According to PBEsol, BaGe4O9 (P321) (+0.8% biaxial strain in the (11-20) plane) (remark: without LO-TO splitting) has a highest optical phonon frequency at Γ of 867 1/cm.
According to r2SCAN, Ti5Co (Cmmm) (remark: without LO-TO splitting) has a highest optical phonon frequency at Γ of 274 1/cm.
According to SevenNet-0+D3(BJ) (machine-learned potential), C5H7N3O3 (P21/c) (at 6 GPa) (remark: without LO-TO splitting) has a highest optical phonon frequency at Γ of 3124 1/cm.
According to SevenNet-0 (machine-learned potential), Hf3NbAl12 (Im-3m) (remark: without LO-TO splitting) has a highest optical phonon frequency at Γ of 292 1/cm.
At the SevenNet-0 (machine-learned potential) level, PdNiInBi (P4mm) (remark: without LO-TO splitting) shows a highest optical phonon frequency at Γ of 190 1/cm.
According to PBEsol, Zn2CdS3 (Cmc21) (remark: without LO-TO splitting) has a highest optical phonon frequency at Γ of 330 1/cm.
According to SevenNet-l3i5 (machine-learned potential), ScMnGe (P4/nmm) (remark: without LO-TO splitting) has a highest optical phonon frequency at Γ of 243 1/cm.
According to rVV10, Kr (P63/mmc) (remark: without LO-TO splitting) has a highest optical phonon frequency at Γ of 65 1/cm.
According to MACE-MPA-0 (machine-learned potential), Mn2SeTe (P3m1) (remark: not the ground state; without LO-TO splitting) has a highest optical phonon frequency at Γ of 199 1/cm.
At the PET-OMat-S (machine-learned potential) level, Ba4AgP (P2/m) (remark: without LO-TO splitting) shows a highest optical phonon frequency at Γ of 178 1/cm.
According to MACE-MPA-0 (machine-learned potential), CoPd2NiSi4 (Pm) (remark: without LO-TO splitting) has a highest optical phonon frequency at Γ of 379 1/cm.
According to PBEsol, YSc2AlN4 (Pmmm) (remark: without LO-TO splitting) has a highest optical phonon frequency at Γ of 638 1/cm.
According to PET-OMat-S (machine-learned potential), Hf3RhCo4Ir4 (P2/m) (remark: without LO-TO splitting) has a highest optical phonon frequency at Γ of 215 1/cm.
According to PBEsol, YTaGe (P4/nmm) (remark: without LO-TO splitting) has a highest optical phonon frequency at Γ of 211 1/cm.
According to WC, InPO4 (P6222) (remark: without LO-TO splitting) has a highest optical phonon frequency at Γ of 1155 1/cm.
At the SevenNet-0 (machine-learned potential) level, LaAu3O4 (Pm-3n) (remark: without LO-TO splitting) shows a highest optical phonon frequency at Γ of 325 1/cm.
According to MACE-MPA-0 (machine-learned potential), Ge2ZrSnO6 (P4/mmm) (remark: without LO-TO splitting) has a highest optical phonon frequency at Γ of 779 1/cm.
At the rVV10 level, GeWS2Se2 (C2/m) (remark: without LO-TO splitting) shows a highest optical phonon frequency at Γ of 329 1/cm.
According to GFN1-xTB (tight binding), Ag7Au (C2/m) (remark: without LO-TO splitting) has a highest optical phonon frequency at Γ of 159 1/cm.
At the PET-MAD-S 1.6 (machine-learned potential) level, K2CdSiSe4 (I-42m) (remark: without LO-TO splitting) shows a highest optical phonon frequency at Γ of 423 1/cm.
According to PET-OMat-S (machine-learned potential), ScNaSnS4 (Imma) (remark: without LO-TO splitting) has a highest optical phonon frequency at Γ of 323 1/cm.
At the PET-OMAD-S (machine-learned potential) level, In2Ga4P3Sb3 (P3m1) (remark: without LO-TO splitting) shows a highest optical phonon frequency at Γ of 347 1/cm.
At the PET-OMat-S+D3(BJ) (machine-learned potential) level, SnSSe (P63mc) (+2% biaxial strain in the (0001) plane) (remark: without LO-TO splitting) shows a highest optical phonon frequency at Γ of 306 1/cm.
According to GFN1-xTB (tight binding), Ga3AlBAs5 (R3m) (remark: without LO-TO splitting) has a highest optical phonon frequency at Γ of 601 1/cm.
At the PET-MAD-S 1.6 (machine-learned potential) level, IrSb2 (Fm-3m) (remark: without LO-TO splitting) shows a highest optical phonon frequency at Γ of 156 1/cm.
According to PBEsol, WAs2 (I4/mcm) (remark: without LO-TO splitting) has a highest optical phonon frequency at Γ of 252 1/cm.
According to MACE-MPA-0 (machine-learned potential), Zr2CoGe2 (C2/m) (remark: without LO-TO splitting) has a highest optical phonon frequency at Γ of 300 1/cm.
According to r2SCAN, SiO2 (P21/c) (-2.25% biaxial strain in the (100) plane, other dimensions held) (remark: without LO-TO splitting) has a highest optical phonon frequency at Γ of 1274 1/cm. When unstrained SiO2 (rutile (stishovite), P42/mnm) is measured, the highest zone-centre phonon is 967 cm⁻¹ (Raman scattering).
At the MACE-MPA-0 (machine-learned potential) level, Th4N2Sb2SO (C222) (remark: without LO-TO splitting) shows a highest optical phonon frequency at Γ of 465 1/cm.
According to PBEsol, BaSrTe2O8 (P-3m1) (remark: without LO-TO splitting) has a highest optical phonon frequency at Γ of 823 1/cm.
At the PET-OMat-S (machine-learned potential) level, Pd2AuIn (P4/mmm) (remark: without LO-TO splitting) shows a highest optical phonon frequency at Γ of 170 1/cm.
At the PBEsol level, Cd2SnSeTe2 (Immm) (remark: without LO-TO splitting) shows a highest optical phonon frequency at Γ of 132 1/cm.